Computed values

formula & symmetry & case & measured & method & remark & result \\
\hline
ordered TiTa0.5Nb0.5Ru2 & No. 123 & (001) in-plane biaxial strain of +1.6% & - & GGA-PBEsol & doubtful & density of states within about 0.2 eV of the Fermi energy 0.799 states/eV per atom; E(ε) − E(0) 6.441 meV atom⁻¹ \\
IrCo2Cu2Al10 intermetallic & No. 99 & +3% biaxial strain in (001), no Poisson relaxation & - & PET-OMAD-S (machine-learned potential) & - & E(ε) − E(0) 20.14 meV atom⁻¹; avg. in-plane stress (+ = tension) 6.511 GPa \\
CaNiGeH & No. 129 & (100) in-plane biaxial strain of -0.5% & unstrained CaNiGeH (P4/nmm): volume 15.52 Å³/atom (diffraction) & PET-OMat-S (machine-learned potential) & - & average volume per atom 15.3 Å³/atom \\
Sr2NiCoO6 & P4/mmm & -1.2% biaxial strain in the (100) plane & - & GGA-PBEsol & - & net magnetic moment μ 0.36 Bohr magnetons per atom \\
thallium sodium iodide TlNaI2 & No. 123 & - & - & RPBE & - & effective mass of electrons 0.28 mₑ \\
gallium mononitride (GaN) & No. 194 & - & GaN (F-43m): highest zone-centre phonon 552 cm⁻¹ & LDA & without LO-TO splitting & ω_max(Γ) 617 cm-1 \\
2H-stannic sulfide & - & - & smallest direct gap 2.88 eV (CdI2 type (C6), direct transition, optical absorption) & PBEsol0 & - & calculated E_g^dir 3.092 eV \\
antifluorite dilithium sulfide & No. 225 & - & volume 15.62 Å³/atom (diffraction) & r²SCAN & - & average volume per atom 15.6 Å³/atom \\
ordered W0.5Mo0.5S2 & - & free-standing 2D crystal, strained -1% along both in-plane axes & - & GGA-PBE & - & calculated band gap 1.79 eV \\
SiWO5 & No. 107 & - & - & GGA-PBEsol & doubtful & orientationally averaged effective hole mass (harmonic average) 1.315 mₑ \\
Ge2Sb2S5 & No. 8 & - & - & r²SCAN & - & unit-cell parameter a 12.28 Å; b 5.477 Å; c-axis length 8.611 Å; crystallographic density D_x 4.223 g cm⁻³; mean distance to the closest neighbouring atom 2.485 Å; cell angle beta (conventional cell) 131.8 degrees \\
yttrium aluminum nitride YAlN2 & No. 141 & - & - & GGA-PBE & - & effective mass of electrons 0.35 mₑ \\